Calculated properties

* monoclinic Pb3Sn2SeTe4 in Cm, #8: r2SCAN meta-GGA average volume per atom 32.7 Å^3/atom
* Rb2SrSn2S4 in C2/m: MACE-MPA-0 (machine-learned potential) ΔEf -1.09 eV/atom
* monoclinic CoNi2Cu3Al6 in Pm, #6: r2SCAN meta-GGA vL (polycrystal) 6.622 km/s, transverse sound velocity vt of the polycrystalline aggregate 3.640 km/s, elastic Debye temperature θD 524.4 K
* monoclinic In2GaSb3 in C2/m, #12, C2/m ordered phase: BEEF-vdW (remark: doubtful: it includes the strain energy of another functional's geometry) E − E(Immm ordering) -4.458 meV per atom
* orthorhombic MnCr4Ir4 in Imm2, #44: MACE-MPA-0 (machine-learned potential) (remark: not the ground state) average volume per atom 13.2 Å^3/atom
* URh2Si2 in P4/nmm: DFT-LDA reflectivity R(λ = 589 nm) 57.89 %, 589 nm refractive index 2.908, absorption index k at 589 nm 3.514, 193 nm refractive index 2.033, absorption index k at 193 nm 1.878
* niobium trisulphide-I in P-1, #2, +1.5% shear deformation between [100] and [010]: GFN1-xTB (tight binding) calculated VBM–CBM gap 0.39 eV; vs expt.: unstrained NbS3 (P-1): band gap 1.0 eV (photoconduction edge)
* monoclinic HfZrTiNi4As3P in Pm, #6: r2SCAN meta-GGA average volume per atom 15.1 Å^3/atom
* TaZr2Ru4Ge2Si2 in Immm: r²SCAN+D3(BJ) average volume per atom 15.5 Å^3/atom
* tetragonal Zr2MnHg in P4/mmm, #123, at 7.5 GPa: GGA-PBEsol DOS near EF (about ±0.2 eV) 0.821 states/eV per atom, mean Fermi velocity ⟨vF⟩ 3.295 10⁵ m/s
* bcc elemental antimony: GW (G₀W₀@PBE) DOS near EF (about ±0.2 eV) 0.609 states/eV per atom, mean Fermi velocity ⟨vF⟩ 14.56 10⁵ m/s
* B11 TiAu in P4/nmm, +0.8% uniaxial strain along [001]: GGA-PBEsol average volume per atom 16.4 Å^3/atom; vs expt.: unstrained TiAu (Pm-3m): volume 17.23 Å³/atom (diffraction)